Simulation summary

We ran r²SCAN on ordered Hf0.5Ti0.5WO4 (P2/m) (+2.4% biaxial strain in the (001) plane, other dimensions held) and found that its ⟨d_NN⟩ is 2.014 Å, its distance from tungsten to the closest atom in its first coordination shell is 1.923 Å and its distance from W to its farthest first-shell neighbor is 2.095 Å.

We ran GW (G₀W₀@PBE) on ordered KTa0.5Nb0.5O3 (Fm-3m) (at 7.5 GPa) and found that its calculated minimum direct band gap is 3.110 eV.

When TbRhSi3 (I4mm) (-1.5% biaxial strain in the (001) plane) is calculated with CHGNet 0.3.0 (machine-learned potential), the atomic volume is 17.0 Å³ per atom.

We ran PBEsol on zinc indium aluminum oxide (Zn3InAlO6) (R3m) (-2% biaxial strain in the (0001) plane) and found that its calculated band gap E_g is 1.25 eV.

When BeIn2P2S (P-6m2) is calculated with rSCAN (remark: doubtful: it includes the strain energy of another functional's geometry), the heat of formation is -0.17 eV atom⁻¹.

When NiCuSe2S2 (P2/m) (+6.75% shear strain between [010] and [100]) is calculated with RPBE, the N(E) within ~0.2 eV of E_F is 0.553 states/eV per atom.

When ordered Sn0.5Si0.25Ge0.25O2 (Immm) (-2.25% biaxial strain in the (001) plane) is calculated with PBEsol, the hole effective mass (harmonic mean over directions) is 1.359 m_e, the strain energy per atom is 24.16 meV per atom and the average in-plane normal stress (+ tensile, − compressive) is -16.95 GPa.

When intermetallic CoPtPdZn (Pmm2) (+2% biaxial strain in the (100) plane) is calculated with r²SCAN, the electronic DOS g(E_F) is 0.405 states/eV per atom, the ⟨v_F⟩ is 5.927 10⁵ m/s, the spin polarisation in the vicinity of the Fermi level is -38.55 % and the largest on-site spin moment is 2.245 Bohr magnetons.

We ran LDA on magnesium vanadium oxide (MgV4O8) (F-43m) (remark: doubtful: it includes the strain energy of another functional's geometry) and found that its heat of formation is -2.60 eV atom⁻¹.

We ran PBE on PtCu (Pm-3m) (at 12 GPa) and found that its atomic volume is 13.1 Å³ per atom.

We ran PBE on ordered Co2Hf0.5Zr0.5Si2 (Cmmm) and found that its distance from Zr to its farthest first-shell neighbor is 3.056 Å.

We ran PET-OMAD-S (machine-learned potential) on BaPbZr2O6 (P4/mmm) (-0.5% biaxial strain in the (001) plane) and found that its atomic volume is 14.3 Å³ per atom.

We ran r²SCAN on B1 cadmium(II) sulfide (remark: without LO-TO splitting) and found that its highest-frequency Γ mode without LO–TO splitting is 140 cm^-1. Experiment gives CdS (F-43m) a highest zone-centre phonon of 246 cm⁻¹ (film, 4.1 nm, 100 K, in situ resonant Raman).

We ran GW (G₀W₀@PBE) on Bi2Te2S (R-3m) (-0.8% biaxial strain in the (0001) plane) and found that its calculated minimum direct band gap is 0.411 eV. In experiments on unstrained Bi2Te2S (R-3m), the band gap is 0.22 eV (polycrystal, from the Seebeck coefficient against temperature).

We ran PBE on cubic lanthanum gallium oxide and found that its longitudinal wave velocity of the polycrystalline aggregate is 6.617 km/s, its polycrystalline transverse sound velocity is 3.765 km/s and its Debye temperature from elastic constants is 544.9 K.

When an atomically thin sheet of boron nitride (BN) (+2% biaxial strain in its plane) is calculated with PBE, the calculated minimum direct band gap is 4.494 eV.

When an atomically thin sheet of ordered SnS1.25Se0.75 (-0.5% uniaxial strain in its plane, at right angles to a shortest lattice vector) is calculated with PET-OMAD-S (machine-learned potential), the strain energy per atom is 0.185 meV per atom and the uniaxial stress (tension positive) is -0.304 N/m.

When SbFeO3 (R3c) (spins ferromagnetic) is calculated with LDA+U, the largest on-site spin moment is 4.175 Bohr magnetons.

When lead tin titanium oxide (Pb2SnTiO6) (P4/mmm) is calculated with PBEsol (remark: doubtful: it includes the strain energy of another functional's geometry), the heat of formation is -1.87 eV atom⁻¹.

We ran PBE+D3 on CuPt-type In0.5Al0.5P and found that its effective mass of electrons is 0.33 m_e.

We ran LDA on 2H-aluminium nitride and found that its calculated band gap E_g is 4.37 eV. In experiments on it, the band gap is 6.19 eV (7 K).

When Ba2SrTi3O9 (Cmmm) (-1% biaxial strain in the (001) plane) is calculated with PBEsol, the strain energy per atom is 3.100 meV per atom and the average in-plane normal stress (+ tensile, − compressive) is -3.837 GPa.

We ran r²SCAN on intermetallic Au2Bi (Fd-3m) and found that its N(E) within ~0.2 eV of E_F is 0.223 states/eV per atom.

When intermetallic Ni3Zn3GaBi (Amm2) is calculated with PET-OMat-S (machine-learned potential) (remark: without LO-TO splitting), the highest-frequency Γ mode without LO–TO splitting is 239 cm^-1.